DFT results

| Compound | Space group | Case | Method | Remark | Result | experimental value |
|---|---|---|---|---|---|---|
| scheelite-type lead tungsten oxide | I4_1/a | - | r2SCAN | - | computed band gap 3.66 eV | optical gap 4.3 eV (exciton peak from polarized reflectivity) |
| Ge3Nb4Sc | I4/mcm | - | r2SCAN | - | crystallographic density Dx 7.78 g/cm3; E_hull (compound itself excluded from the hull) 117 meV/atom; cohesive energy per atom 5.70 eV per atom; Fermi-level density of states 0.58 per eV per atom | - |
| C4Hf2TiW | P2/m | (111) facet | r2SCAN | - | work function 3.50 eV | - |
| CaPt | P6_3/mmc | - | r2SCAN | - | ΔEf -0.97 eV per atom | - |
| Sr2Y2HfCO2N2 | I4/mmm | - | r2SCAN | - | bulk modulus B 132 GPa | - |
| Nb5O30V7 | Pm | - | DD-r²SCANH with spin-orbit coupling | - | energy by which the lowest direct gap exceeds the band gap with the DD-r2SCANH functional 0.26 eV | - |
| monoclinic yttrium sesquioxide | C2/m | - | r2SCAN | without LO-TO splitting | top zone-centre optical mode 612 cm^-1 | Y2O3 (Ia-3): highest zone-centre phonon 592 cm⁻¹ (powder, Raman) |
| AlBr3Nd3 | Pm-3m | - | r²SCAN+rVV10 | - | bulk modulus B 50 GPa | - |
| BiCu2S4Sb | Pmn2_1 | - | r²SCAN+rVV10 | - | bulk modulus B 59 GPa | - |
| MoS3 | Ama2 | (031) surface | r²SCAN+rVV10 | - | surface energy per unit area 0.17 J/m2 | - |
| As2Ga4O9 | P2/m | (100) facet | r2SCAN | - | surface energy per unit area 0.91 J/m2 | - |
| Ga2Al7As9 | P31m | - | r²SCAN+rVV10 | - | V/N 22.7 Å^3/atom | - |
| Mn23O50V2 | R-3 | - | r²SCAN+U+rVV10 | the magnetic order is undecided | magnetic moment 0.95 μ_B/atom | - |
| AlGaS4Si | I-4 | - | r2SCAN | - | crystallographic density Dx 2.45 g/cm3; E_hull (compound itself excluded from the hull) 167 meV/atom; cohesive energy per atom 4.02 eV per atom | - |
| Al4N5Ta | P3m1 | - | r2SCAN | - | crystallographic density Dx 5.67 g/cm3; E_hull (compound itself excluded from the hull) 144 meV/atom; cohesive energy per atom 6.06 eV per atom | - |
| C16Nb3O2Zr14 | P-3m1 | - | r2SCAN | - | crystallographic density Dx 6.70 g/cm3; E_hull (compound itself excluded from the hull) 37 meV/atom; cohesive energy per atom 7.62 eV per atom; Fermi-level density of states 0.20 per eV per atom | - |
| CsN3Zr2 | I4/mmm | (103) facet | r2SCAN | - | valence band maximum below the vacuum level 2.48 eV | - |
| Cs8Mo3O12(AsO4) | P21 | - | r²SCAN+U | the magnetic order is undecided | magnetic moment 0.04 μ_B/atom | - |
| CaLaYO4 | Pnma | ion: Cu, by: interstitial, directions: 1 | a search for hops corrected in HSE06 (with a learned potential, which alone relaxed some or all structures) | - | HSE06 migration barrier of interstitial Cu along the lowest-energy path 0.95 eV | - |
| MgAu2HfO4 | C2/c | - | r2SCAN | - | crystallographic density Dx 10.14 g/cm3; E_hull (compound itself excluded from the hull) 64 meV/atom; cohesive energy per atom 5.43 eV per atom | - |
| CrGe24Ta11 | C222 | - | r2SCAN | - | bulk modulus B 156 GPa | - |
| Au4Ta3 | I4/mmm | - | r2SCAN | - | bulk modulus B 190 GPa | - |
| Al2DySi2 | P-3m1 | face: (0 0 1) | r²SCAN+rVV10 | - | mean specific surface energy of the Wulff polyhedron 1.09 J/m2; fractional area of the dominant set of symmetry-equivalent faces on the Wulff polyhedron 31 %; flatness of the Wulff polyhedron 1.14; elongation of the equilibrium crystal shape 1; sphericity of the Wulff shape 0.93; 5 nm particle formation energy -0.249 eV per atom | - |
| Bi6LaS12Sb | P2_1/m | - | optB88-vdW | - | V/N 25.4 Å^3/atom | - |